Be$_{2}$CaN$_{2}$ (No. 127) by r2SCAN -> E$_{f}$ -1.23 eV atom⁻¹
ZnFe$_{3}$ (No. 225) by r2SCAN -> bulk modulus B 162 GPa
Cd$_{2}$Zn$_{4}$N$_{3}$H$_{6}$F$_{9}$ (No. 31), (0 1 0) facet by r2SCAN (remark: perhaps lowered by a distortion) -> specific surface energy 0.48 J m-2
MoTaZr$_{6}$Pb$_{8}$O$_{24}$ (No. 146) by r2SCAN -> V/N 14.2 A^3/atom
Ga$_{2}$GeO$_{5}$ (No. 55) by HSE06 -> density ρ 5.24 g/cm³, decomposition energy (negative if stable) 91 meV/atom [measured: Ga2GeO5 (Pnnm): density 4.98 g/cm³]
MnIr5 (P2/m) by r2SCAN, from the Fermi surface -> average plasma frequency ω$_{p}$ 5.49 eV
Ir$_{4}$Ge$_{3}$B (No. 6) by r2SCAN -> bulk modulus B 196 GPa
NaCuMgSnS4 (Pc) by HSE06 -> calculated E$_{gap}$ 2.48 eV
Ir$_{3}$Ni$_{2}$La (No. 191) by r2SCAN -> density ρ 14.23 g/cm³, decomposition energy (negative if stable) -30 meV/atom, crystal binding energy relative to isolated atoms 6.22 eV atom⁻¹, D(E$_{F}$) 0.78 per eV per atom
lithium niobate-type magnesium metagermanate by r2SCAN -> calculated smallest valence-to-conduction band separation at the same k-point 3.62 eV [measured: MgGeO3 (Pbca): optical gap 5.68 eV (polycrystal, 295 K, diffuse reflectance)]
CoTc$_{2}$V$_{2}$Ti (No. 65) by r2SCAN -> E$_{f}$ -0.38 eV atom⁻¹
SrCa2GeS4 (Pm) by r2SCAN -> density ρ 3.15 g/cm³, decomposition energy (negative if stable) 44 meV/atom, crystal binding energy relative to isolated atoms 4.61 eV atom⁻¹
RhY$_{4}$Se$_{3}$ (No. 217), (1 0 0) facet by RPBE -> RPBE adsorption energy of N -1.23 eV
W$_{4}$Rb$_{4}$O$_{13}$ (No. 123) by r2SCAN -> density ρ 7.44 g/cm³, decomposition energy (negative if stable) 82 meV/atom, crystal binding energy relative to isolated atoms 5.69 eV atom⁻¹, D(E$_{F}$) 0.17 per eV per atom
Ta6Nb2C5As4 (P2/m), no spin by r2SCAN -> V/N 14.4 A^3/atom
Ca7Cu8ZnO16 (P-4m2) by HSE06 -> calculated E$_{gap}$ 2.64 eV
Ti$_{36}$Si$_{17}$BiN$_{18}$ (No. 187) by r2SCAN -> density ρ 4.95 g/cm³, decomposition energy (negative if stable) 85 meV/atom, crystal binding energy relative to isolated atoms 5.95 eV atom⁻¹, D(E$_{F}$) 0.37 per eV per atom
Pt$_{2}$W$_{4}$C$_{3}$ (No. 194) by r2SCAN -> V/N 12.2 A^3/atom
stage-1 potassium graphite by r2SCAN -> density ρ 1.99 g/cm³, decomposition energy (negative if stable) -19 meV/atom, crystal binding energy relative to isolated atoms 6.91 eV atom⁻¹, D(E$_{F}$) 0.20 per eV per atom
Zr$_{2}$CO (No. 227), (3 1 1) facet by r2SCAN -> specific surface energy 2.04 J m-2
Co5Ge (P-62m) by r2SCAN -> V/N 11.1 A^3/atom
magnesium indium sulfide (MgIn$_{2}$S$_{4}$) (No. 62) by HSE06 -> calculated smallest valence-to-conduction band separation at the same k-point 2.74 eV
trigonal selenium by r2SCAN+rVV10 -> shallow-donor binding energy in the hydrogenic effective-mass approximation 24.4 meV, orbit radius of a donor electron in the hydrogenic model 26.0 angstrom, static relative permittivity ε$_{r}$ screening a point charge 11.4
Be$_{8}$OsV$_{3}$ (No. 156) by r2SCAN -> bulk modulus B 193 GPa